First-principles data

ZrTaV₂GeSi (space group Pm) | DFT (r2SCAN) | unit-cell parameter a: 7.154 Å | length of lattice vector b: 3.618 Å | cell parameter along the c axis: 7.257 Å | density: 8.395 g/cm3 | avg. NN distance rNN: 2.576 Å | conventional unit cell angle β: 90.08 degrees
AgInTe2 (space group P3m1), +0.8% biaxial strain in the (0001) plane | DFT-PBEsol | unit-cell parameter a: 4.595 Å | cell parameter along the c axis: 7.336 Å | density: 5.915 g/cm3 | avg. NN distance rNN: 2.749 Å | shortest Te nearest-neighbour distance: 2.707 Å | distance from tellurium to the furthest atom in its first coordination sphere: 2.919 Å [observed: unstrained AgInTe2 (chalcopyrite, I-42d): density = 6.12 g/cm³ (X-ray)]
ScGe₂SbTe₅ (space group P3m1), -1% biaxial strain in the (0001) plane | r2SCAN+rVV10 | unit-cell parameter a: 4.162 Å | cell parameter along the c axis: 17.22 Å | density: 6.105 g/cm3 | avg. NN distance rNN: 2.912 Å | shortest Sc nearest-neighbour distance: 2.868 Å | distance from scandium to the furthest atom in its first coordination sphere: 3.018 Å
Mn₂IrO₄ (space group P2/m) | DFT (r2SCAN) | unit-cell parameter a: 5.071 Å | length of lattice vector b: 3.038 Å | cell parameter along the c axis: 5.367 Å | density: 7.800 g/cm3 | avg. NN distance rNN: 2.055 Å | conventional unit cell angle β: 109.5 degrees
Ti₈Fe₆IrPt (space group I4/mmm), -3% biaxial strain in the (110) plane | DFT (r2SCAN) | unit-cell parameter a: 4.162 Å | cell parameter along the c axis: 23.98 Å | density: 8.855 g/cm3 | avg. NN distance rNN: 2.536 Å | shortest Fe nearest-neighbour distance: 2.505 Å | distance from iron to the furthest atom in its first coordination sphere: 2.556 Å
layered LiCrO2 (space group R-3m), -1.6% uniaxial strain along [0001] | DFT-PBEsol (remark: not the ground state) | unit-cell parameter a: 2.920 Å | cell parameter along the c axis: 13.95 Å | density: 4.397 g/cm3 | avg. NN distance rNN: 2.018 Å | shortest Li nearest-neighbour distance: 2.113 Å | distance from lithium to the furthest atom in its first coordination sphere: 2.113 Å [observed: unstrained LiCrO2 (R-3m): a = 2.901, c = 14.431 Å (diffraction)]
CuSbAs₂ (space group I4̄2d), -1.5% biaxial strain in the (001) plane | DFT (r2SCAN) | unit-cell parameter a: 5.684 Å | cell parameter along the c axis: 11.82 Å | density: 5.831 g/cm3 | avg. NN distance rNN: 2.430 Å | shortest Sb nearest-neighbour distance: 2.650 Å | distance from antimony to the furthest atom in its first coordination sphere: 2.650 Å
Sc₂ZnSb₄ (space group P4̄m2), +0.8% biaxial strain in the (001) plane | DFT (r2SCAN) | unit-cell parameter a: 4.210 Å | cell parameter along the c axis: 9.662 Å | density: 6.229 g/cm3 | avg. NN distance rNN: 2.871 Å | shortest Sb nearest-neighbour distance: 2.643 Å | distance from antimony to the furthest atom in its first coordination sphere: 3.145 Å
Mg₃Zn₃S₅Se (space group P1) | hybrid DFT (HSE06) | unit-cell parameter a: 6.855 Å | length of lattice vector b: 6.871 Å | cell parameter along the c axis: 7.525 Å | density: 3.226 g/cm3 | avg. NN distance rNN: 2.384 Å | shortest Mg nearest-neighbour distance: 2.430 Å
NaHgSe (space group C2/m) | DFT-PBEsol | unit-cell parameter a: 7.323 Å | length of lattice vector b: 5.364 Å | cell parameter along the c axis: 8.408 Å | density: 6.098 g/cm3 | avg. NN distance rNN: 2.630 Å | conventional unit cell angle β: 93.64 degrees
AgTlO₂ (space group R3̄m) | DFT (r2SCAN) | unit-cell parameter a: 3.431 Å | cell parameter along the c axis: 19.20 Å | density: 8.759 g/cm3 | avg. NN distance rNN: 2.122 Å | shortest Ag nearest-neighbour distance: 2.069 Å | distance from silver to the furthest atom in its first coordination sphere: 2.069 Å [observed: a = 3.568, c = 18.818 Å (3-layer polytype, powder)]
Ag2CuIn4 (space group C2/m), at 2 GPa | DFT (r2SCAN) | unit-cell parameter a: 12.39 Å | length of lattice vector b: 4.319 Å | cell parameter along the c axis: 5.713 Å | density: 8.511 g/cm3 | avg. NN distance rNN: 2.664 Å | shortest Cu nearest-neighbour distance: 2.628 Å
Ga₅Al₃TeSe₇ (space group P3m1), at 1.5 GPa | HSE06+D3 | unit-cell parameter a: 3.759 Å | cell parameter along the c axis: 31.92 Å | density: 4.719 g/cm3 | avg. NN distance rNN: 2.453 Å | shortest Se nearest-neighbour distance: 2.439 Å | distance from selenium to the furthest atom in its first coordination sphere: 2.453 Å
CO₂ phase III | HSE06+D3 (remark: doubtful: two programs disagree under rVV10) | unit-cell parameter a: 5.583 Å | length of lattice vector b: 4.969 Å
SnCd₃STe₃ (space group P3m1), +0.8% biaxial strain in the (11-20) plane | hybrid DFT (HSE06) | unit-cell parameter a: 4.740 Å | cell parameter along the c axis: 14.22 Å | density: 5.268 g/cm3 | avg. NN distance rNN: 2.774 Å | shortest S nearest-neighbour distance: 2.563 Å | distance from sulfur to the furthest atom in its first coordination sphere: 2.741 Å
YMnFeSi₂ (space group F222), at 6 GPa | DFT-PBEsol | unit-cell parameter a: 5.364 Å | length of lattice vector b: 9.875 Å | cell parameter along the c axis: 16.18 Å | density: 5.948 g/cm3 | avg. NN distance rNN: 2.399 Å | shortest Fe nearest-neighbour distance: 2.258 Å